Simulation summary

r²SCAN run on PbGe7SeTe7 [Cm, #8] finished: CBM effective mass = 0.29 m0
SevenNet-l3i5 (machine-learned potential) run on Tl2RuCl2Br4 [C2/m, #12], -0.75% biaxial strain in the (010) plane finished: volume per atom = 30.6 Å³/atom
HSEsol run on InGaSe2 [P3m1, #156] finished: CBM effective mass = 0.13 m0
rev-vdW-DF2 run on Pt2PdSe6 [P-31m, #162] finished: volume per atom = 20.8 Å³/atom
PBEsol run on Hg4STe3 [R3m, #160] finished: volume per atom = 32.3 Å³/atom
r²SCAN run on Mg2ScNi9 [R-3m], +1% biaxial strain in the (0001) plane finished: volume per atom = 12.8 Å³/atom
r²SCAN run on ZnNi3S4 [P-43m] finished: polycrystalline Poisson's ratio ν (Hill average) = 0.286, polycrystalline longitudinal elastic wave velocity vl = 4.335 km s⁻¹, transverse sound velocity vt of the polycrystalline aggregate = 2.373 km s⁻¹, elastic Debye temperature θD = 308.8 K
WC run on Sc4ZrCd5 [P4/mmm, #123], on the lattice of Sc4ZrZn5 finished: electronic DOS in a window of about ±0.2 eV centered on the Fermi energy = 1.093 states/eV per atom
r²SCAN run on CaZrTeO6 [P312, #149] finished: volume per atom = 13.7 Å³/atom
PBEsol run on TiWAl10 [P312, #149] finished: elastic constant C13 = 63.28 GPa, elastic constant C33 = 227.2 GPa, elastic constant C44 = 84.73 GPa, largest single-site spin moment (m_max) = 0.305 Bohr magnetons, polycrystalline Poisson's ratio ν (Hill average) = 0.245, polycrystalline longitudinal elastic wave velocity vl = 6.815 km s⁻¹
PBEsol run on CsAlSe2O8 [P-3m1, #164], at 8 GPa finished: median photon energy hν for optical transitions = 10.75 eV
HISS run on manganese tetraboride [Immm, #71] finished: electronic DOS in a window of about ±0.2 eV centered on the Fermi energy = 0.048 states/eV per atom, spin polarisation of the electronic states near the Fermi level = -13.44 %, largest single-site spin moment (m_max) = 0.826 Bohr magnetons
rVV10 run on CBr4 [C2/c], at 8 GPa finished: volume per atom = 21.5 Å³/atom
LDA run on RbNaZn3O4 [Cm, #8] (remark: doubtful: it includes the strain energy of another functional's geometry) finished: formation energy from the elements = -1.81 eV/atom
LDA run on LiCrTe2 [P-3m1, #164], spins 120° spiral finished: total magnetic moment per atom = 0.00 μB per atom
SevenNet-l3i5+D3(BJ) (machine-learned potential) run on Bi2TaNbO8 [P2/c, #13] finished: volume per atom = 15.8 Å³/atom
r²SCAN run on LaNiGa3 [I4mm, #107] finished: volume per atom = 18.7 Å³/atom
r²SCAN run on tin antimonide [Pmna, #53] finished: volume per atom = 28.4 Å³/atom [observed: SnSb (Fm-3m): volume 28.79 Å³/atom (diffraction)]
MS-PBEl run on MgAl2Nb6C3 [Cc, #9] (remark: doubtful: it includes the strain energy of another functional's geometry) finished: ΔE relative to the Cm ordered structure (67% unlike pairs) = 0.084 meV atom⁻¹
optB86b-vdW run on CoFe7 [Fm-3m] finished: total magnetic moment per atom = 2.45 μB per atom
r²SCAN run on YCo2P2 [I4/mmm, #139] (remark: without LO-TO splitting) finished: highest-frequency Γ mode without LO–TO splitting = 383 cm^-1
PBEsol run on HfFePb2O6 [Fm-3m, #225] (remark: doubtful) finished: volume per atom = 12.1 Å³/atom
BEEF-vdW run on NbC [P-6m2], +1.6% uniaxial strain along [0001] finished: electronic DOS in a window of about ±0.2 eV centered on the Fermi energy = 0.855 states/eV per atom, mean magnitude of the group velocity on the Fermi surface = 3.536 10⁵ m/s, energy relative to the unstrained structure = 5.538 meV atom⁻¹, stress along the uniaxial loading direction (positive for tension) = 9.622 GPa
PBEsol run on Co4PdCu [P-6, #174], +1.6% uniaxial strain along [11-20], other dimensions held finished: average nearest-neighbor distance ⟨dNN⟩ = 2.495 Å, minimum first-shell coordination distance d_min of Co = 2.476 Å, maximum first-shell bond length around cobalt = 2.664 Å